Computed values

Compound, Symmetry, System, Method, Result, measured
alpha-copper gallium oxide, -, -, HSE06, theoretical Eg^dir 3.82 eV, "CuGaO2 (Pna21): band gap = 1.47 eV (powder, diffuse reflectance absorption edge)"
Co2PdAuGe2, "Amm2, #38", -, r²SCAN, average volume per atom 14.3 Å³ per atom, -
Ga3S7, Cc, -, r2SCAN+rVV10, E_f -0.54 eV per atom, -
Li3AlH4, P-3m1, no spin, r2SCAN+rVV10, theoretical density 1.23 g/cm³; energy of cohesion 2.59 eV per atom; total DOS at the Fermi energy 0.002 per eV per atom, -